Computed values

* hexagonal tantalum niobium vanadium nitride Ta2NbV3N6 [P-6]: PBE (remark: doubtful: it includes the strain energy of another functional's geometry) formation energy -1.11 eV per atom
* hexagonal LaRu3GeSi [P-6c2]: PBE (remark: doubtful: it includes the strain energy of another functional's geometry) formation energy -0.51 eV per atom
* monoclinic hafnium(IV) silicate (HfSiO4) [C2]: MACE-MPA-0 (machine-learned potential) formation energy -3.15 eV per atom [measured: HfSiO4 (I41/amd): formation enthalpy -2050 kJ/mol (powder, 298 K, drop solution calorimetry)]
* monoclinic indium gallium selenide InGa3Se4 [Cm]: PET-OMat-S+D3(BJ) (machine-learned potential) formation energy -0.53 eV per atom
* tetragonal intermetallic RhCoAl2 [P4/mmm]: PBE formation energy -0.83 eV per atom
* B2 PtAl: PBEsol formation energy -0.93 eV per atom [measured: PtAl (P213): formation enthalpy -47.95 kcal/mol, or -1.04 eV/atom (298 K)]
* VSn2S3Se3 [Cm]: LDA (remark: doubtful: it includes the strain energy of another functional's geometry) formation energy -0.50 eV per atom
* Zr2CN [R-3m]: MACE-MPA-0 (machine-learned potential) formation energy -1.37 eV per atom
* Hg2SeTe [Pmc21]: PBE+D3(BJ) formation energy -0.11 eV per atom
* Sc2InGaAl4O12 [P1]: PBEsol formation energy -2.88 eV per atom
* monoclinic Mg2SnGe5O8 [Pm]: PBE (remark: doubtful: it includes the strain energy of another functional's geometry) formation energy -1.42 eV per atom
* orthorhombic tellurium(VI) oxide (TeO3) [Pnma]: PBE+D3(BJ) (remark: doubtful: it includes the strain energy of another functional's geometry) formation energy -0.58 eV per atom [measured: TeO3 (R-3c): formation enthalpy -348 kJ/mol (298 K)]
* monoclinic yttrium scandium nitride YScN2 [C2/m]: PBEsol formation energy -1.93 eV per atom
* rhombohedral Sn4S5Se3 [R3m]: SCAN (remark: doubtful: it includes the strain energy of another functional's geometry) formation energy -0.41 eV per atom
* monoclinic BiSbTe3 [C2/m]: PBE+D3(BJ) formation energy -0.18 eV per atom
* tetragonal Li6VBr4Cl4 [I4/mmm]: PET-OMat-S (machine-learned potential) formation energy -1.67 eV per atom
* KSrVO4 [Pnma]: rSCAN (remark: doubtful: it includes the strain energy of another functional's geometry) formation energy -2.84 eV per atom
* tetragonal rutile tin(IV) oxide: SevenNet-0 (machine-learned potential) formation energy -1.69 eV per atom [measured: formation enthalpy -138 kcal/mol, or -1.99 eV/atom (298 K)]
* trigonal lanthanum neodymium oxide LaNdO3 [P3m1]: MACE-MPA-0 (machine-learned potential) formation energy -3.55 eV per atom
* orthorhombic intermetallic ScTaGaAl [Pmm2]: MACE-MPA-0 (machine-learned potential) formation energy -0.33 eV per atom
* Ga3P2As [P3m1]: MACE-MPA-0 (machine-learned potential) formation energy -0.40 eV per atom
* orthorhombic HfZrNbGeO8 [P222]: revTPSS (remark: doubtful: it includes the strain energy of another functional's geometry) formation energy -2.79 eV per atom
* orthorhombic TiWGe2Si2 [F222]: PBEsol formation energy -0.35 eV per atom
* SnSi7 [P-43m]: PET-OMat-S (machine-learned potential) formation energy 0.08 eV per atom
* monoclinic GeSb2Se2Te2 [Cm]: RPBE (remark: doubtful: it includes the strain energy of another functional's geometry) formation energy -0.11 eV per atom
* Al4AsP3O16 [I-4]: PBE+D3 formation energy -2.38 eV per atom
* orthorhombic BaSrZrTiO6 [Pmm2]: MACE-MPA-0+D3(BJ) (machine-learned potential) formation energy -3.39 eV per atom
* orthorhombic intermetallic NbW2Mo2 [Fmmm]: MACE-MPA-0 (machine-learned potential) formation energy -0.06 eV per atom
* monoclinic gallium aluminum antimonide GaAlSb2 [Cm]: r²SCAN (remark: doubtful: it includes the strain energy of another functional's geometry) formation energy -0.24 eV per atom
* ScZnAlO4 [R3m]: LDA formation energy -2.79 eV per atom
* trigonal barium lead titanium oxide BaPb2Ti3O9 [P3m1]: MACE-MPA-0 (machine-learned potential) formation energy -2.72 eV per atom
* orthorhombic Ru2Br3I3 [Amm2]: PBE+D3(BJ) formation energy -0.45 eV per atom